Simulation summary

manganese tungsten oxide Mn3WO6 (space group R-3, No. 148)
functional: HSE
remark: not the ground state
largest spin moment on one atom: 4.138 μB
median energy of the optical transitions: 7.304 eV
lab value: Mn3WO6 (Ni3TeO6-type, R3): ordered moment = 4.2 μB (for Mn, 5 K, neutron powder diffraction)

bismuth aluminum oxide BiAlO3 (space group R3m, No. 160)
functional: rSCAN
onset of strong absorption (10 per μm): 3.908 eV
reflectance at 589 nm: 17.23 %
refractive index at 589 nm: 2.419
extinction coefficient at 589 nm: 0.000
refractive index at 193 nm: 2.507
extinction coefficient at 193 nm: 1.653

indium(II) sulfide (InS) (space group Pnnm, No. 58)
functional: r²SCAN
median energy of the optical transitions: 4.637 eV

intermetallic Sc4PtNi2Sn (space group R-3m, No. 166)
functional: HSE
formation energy: -0.76 eV/atom

NbSeSH (space group R3m, No. 160), -4.5% [11-20] uniaxial strain
functional: r²SCAN
calculated band gap: 1.67 eV

C14H8Se2 (space group P21/c, No. 14)
functional: PBEsol+D3(BJ)
mean electron effective mass: 2.22 m_e

Hf3TiC2S2 (space group P-6m2, No. 187)
functional: SCAN
remark: doubtful: it includes the strain energy of another functional's geometry
energy relative to the P3m1 order: 2.441 meV/atom

Pb5Sn2S7 (space group Immm), on the lattice of Pb5Sn2Se7
functional: r²SCAN
mean distance to the nearest neighbour: 3.020 Å
mean distance from the S site to its 6 nearest neighbours: 3.069 Å

BaCaZrTiO6 (space group P4mm)
functional: GGA-PBEsol
formation energy: -3.24 eV/atom

intermetallic RuFe3Zn4 (space group P4/mmm, No. 123)
functional: PET-OMat-S (machine-learned potential)
remark: without LO-TO splitting
highest zone-center phonon frequency: 247 cm-1

C6H12N2PdS4 (space group P-1, No. 2), P = 4.5 GPa
functional: HSE06+D3
longest distance from Pd to its first shell of neighbours: 2.320 Å
change in volume: -19.09 %

hafnium vanadium oxide Hf3VO8 (space group P-4m2, No. 115)
functional: HSE
calculated band gap: 1.39 eV